{"formula": "Ca2HfIr3", "sg": "P63/mmc", "xc": "HSE06", "calculated band gap [eV]": 0.00}
{"formula": "AgPS (100)", "sg": "Pnma", "case": "film 17.7 angstroms in thickness", "xc": "r2SCAN+rVV10", "calculated band gap [eV]": 0.25}
{"formula": "Be₂SrPAs (100)", "sg": "I4mm", "case": "film 3.7 angstroms in thickness", "xc": "HSE03", "remark": "doubtful: the cells may differ in a second way, such as a distortion that only some of them made, so their differences needn't come from the stated change", "calculated band gap [eV]": 1.91}
{"formula": "InCdLiTeSe₂", "sg": "P1", "xc": "HSE06", "calculated band gap [eV]": 2.01}
{"formula": "Li₂KSb", "case": "slab model of the (010) surface, about 14 Å thick, orientation given in the ordered crystal's axes, with sodium in place of the outermost lithium", "xc": "GW (G₀W₀@PBE)", "calculated band gap [eV]": 1.34}
{"formula": "VMnRbCl₆ (11-20)", "sg": "P312", "case": "film 12.6 angstroms in thickness", "xc": "HSE06", "calculated band gap [eV]": 2.60}
{"formula": "ordered CoAl₀.₅Ga₁.₅", "sg": "Pn-3m", "xc": "HSE06", "calculated band gap [eV]": 0.00}
{"formula": "NbTi₂Mg", "sg": "P4/mmm", "xc": "PBEsol+DMFT", "calculated band gap [eV]": 0.00}
{"formula": "ordered Sn₀.₂Ge₀.₄Si₀.₄", "sg": "P1", "xc": "LDA", "calculated band gap [eV]": 0.21}
{"formula": "GaCl", "sg": "C2/m", "case": "2D slab, 3-layer", "xc": "LDA", "calculated band gap [eV]": 0.44}
{"formula": "KCsPH", "sg": "P3m1", "xc": "PBEsol", "calculated band gap [eV]": 0.93}
{"formula": "BiTi₃", "sg": "I4/mcm", "xc": "HSE06", "calculated band gap [eV]": 0.00, "experiment": "BiTi3 (phase not stated): band gap = 0 eV (a metal, no gap)"}
{"formula": "Rb2LiAlF6", "sg": "P-3m1", "case": "(11-20) surface, 8.8 Å film", "xc": "HSE06", "calculated band gap [eV]": 7.26}
{"formula": "CaHg2", "sg": "P6/mmm", "case": "(11-20) surface, 7.3 Å film", "xc": "r2SCAN+D3(BJ)-ATM+SOC", "calculated band gap [eV]": 0.00}
{"formula": "ordered Cd₀.₄Zn₀.₆S₀.₄Te₀.₆ (11-20)", "sg": "R3m", "case": "film 4.2 angstroms in thickness", "xc": "HSE06", "calculated band gap [eV]": 3.12}
{"formula": "TaO₂ (001)", "sg": "P2₁/c", "case": "film 10.1 angstroms in thickness", "xc": "r2SCAN+rVV10", "calculated band gap [eV]": 0.71, "experiment": "TaO2 (P42/mnm): band gap = 0.3 eV (film, spectroscopic ellipsometry)"}